Computed values

Calculations on AgPd2Zn (space group P4/mmm) (started as P4/mmm) with PET-MAD-S 1.6 (machine-learned potential) yield a volume per atom of 15.0 Å³/atom.
With GFN1-xTB (tight binding), we obtain for InAl3As4 (space group Pmm2) a volume per atom of 22.6 Å³/atom.
Calculations on Ti5CrSn2O (space group Cm) with SevenNet-0 (machine-learned potential) (remark: doubtful: it relaxed to a cell whose proportions differ from the given one's by over 8%) yield a volume per atom of 15.8 Å³/atom.
Calculations on hexagonal ScNiGa (space group P$\bar{6}$2m) with SevenNet-l3i5 (machine-learned potential) yield a volume per atom of 15.8 Å³/atom.
Calculations on monoclinic Cd$_{2}$V$_{3}$O$_{8}$ (space group C2/m) with r²SCAN yield a volume per atom of 11.8 Å³/atom.
With vdW-DF2, we obtain for rhombohedral Ti$_{5}$Se$_{6}$ (space group R$\bar{3}$m) a volume per atom of 21.5 Å³/atom.
Calculations on tetragonal Y$_{6}$Ru$_{4}$ZnCd (space group P4/mmm) (at 2 GPa) with PET-MAD-S 1.6 (machine-learned potential) yield a volume per atom of 20.6 Å³/atom.
In the lab, unstrained C10H8BrN3O2 (P21/m) shows a volume of 11.25 Å³/atom (295 K, diffraction). Calculations on C10H8BrN3O2 (space group P21/m) (+1% biaxial strain in the (001) plane) with PET-OMAD-S+D3(BJ) (machine-learned potential) yield a volume per atom of 10.5 Å³/atom.
In the lab, MoCo3 (P63/mmc) shows a volume of 11.69 Å³/atom (diffraction). Calculations on tetragonal MoCo$_{3}$ (space group I4/mmm) with SevenNet-0 (machine-learned potential) yield a volume per atom of 11.7 Å³/atom.
Measurements on C9H7N5 (P-1) at ambient pressure find a volume of 10.68 Å³/atom (293 K, diffraction). Calculations on triclinic C$_{9}$H$_{7}$N$_{5}$ (space group P$\bar{1}$) (at 4.5 GPa) with HSE06+D3 yield a volume per atom of 8.4 Å³/atom.
With GGA-PBEsol, we obtain for CdAl2O4 (space group Imma) a volume per atom of 10.6 Å³/atom.
Calculations on tetragonal MnIr$_{8}$ (space group I4/mmm) with r²SCAN yield a volume per atom of 14.1 Å³/atom.
With r²SCAN, we obtain for CaRhO6Br (space group P312) (+1.2% biaxial strain in the (0001) plane) a volume per atom of 12.5 Å³/atom.
With GGA-PBEsol, we obtain for Y4Hf3Si3O18 (space group Cm) a volume per atom of 11.9 Å³/atom.
With GGA-PBEsol, we obtain for monoclinic Ti$_{3}$NbAl$_{8}$ (space group Cm) (-1% uniaxial strain along [010]) a volume per atom of 15.6 Å³/atom.
With revTPSS, we obtain for tetragonal ScHfSb (space group P4/nmm) a volume per atom of 22.3 Å³/atom.
With r²SCAN, we obtain for cubic Rh$_{2}$AgGe (space group Pm$\bar{3}$m) a volume per atom of 14.6 Å³/atom.
Calculations on PbLa2Nb2O9 (space group I4/mmm) with MACE-MPA-0 (machine-learned potential) yield a volume per atom of 14.6 Å³/atom.
In experiments on unstrained C4H5NO4S (P-1), the volume is 10.29 Å³/atom (150 K, diffraction). With rVV10, we obtain for C4H5NO4S (space group P-1) (+1% biaxial strain in the (100) plane) a volume per atom of 10.0 Å³/atom.
With HSE, we obtain for tetragonal ScTa$_{2}$Ga$_{4}$ (space group I4/mmm) a volume per atom of 17.2 Å³/atom.
Calculations on V6MoFe (space group P4/mmm) (+1.6% biaxial strain in the (001) plane) with r²SCAN yield a volume per atom of 13.3 Å³/atom.
In the lab, unstrained CdO (Fm-3m) shows a volume of 12.94 Å³/atom (diffraction). Calculations on cubic CdO (cadmium monoxide) (space group Fm$\bar{3}$m) (+2% biaxial strain in the (001) plane) with r²SCAN yield a volume per atom of 13.5 Å³/atom.
Calculations on trigonal CsRbMgCrH$_{6}$ (space group P3m1) (spins ferromagnetic) with r²SCAN yield a volume per atom of 16.8 Å³/atom.
With GGA-PBEsol, we obtain for YCuHf2N4 (space group Cmcm) a volume per atom of 11.8 Å³/atom.
Calculations on monoclinic PdSBr (space group C2/m) (+1.5% biaxial strain in the (001) plane) with r2SCAN+rVV10 yield a volume per atom of 23.2 Å³/atom.
Calculations on trigonal Sr$_{3}$Ga$_{3}$Ge$_{2}$TaO$_{14}$ (space group P321) with HSE yield a volume per atom of 13.7 Å³/atom.
Measurements on Cr3B4 (Immm) find a volume of 8.20 Å³/atom (diffraction). With GGA-PBEsol, we obtain for orthorhombic Cr$_{3}$B$_{4}$ (space group Immm) a volume per atom of 7.8 Å³/atom.
Calculations on orthorhombic BaAg$_{2}$SiTe$_{3}$Se (space group Cmm2) with r²SCAN yield a volume per atom of 30.9 Å³/atom.
Calculations on trigonal Ga$_{5}$AlAs$_{4}$Sb$_{2}$ (space group P3m1) (-1.2% biaxial strain in the (0001) plane) with r²SCAN yield a volume per atom of 24.3 Å³/atom.
Calculations on trigonal ordered Ti$_{0.8}$Zr$_{0.2}$Se$_{2}$ (space group P$\bar{3}$m1) with optPBE-vdW yield a volume per atom of 23.6 Å³/atom.
With r2SCAN+D3(BJ), we obtain for rhombohedral HfZrTaSe$_{6}$ (space group R3) a volume per atom of 24.0 Å³/atom.
With AM05, we obtain for tetragonal Sr$_{2}$PdAg (space group P4/mmm) a volume per atom of 26.8 Å³/atom.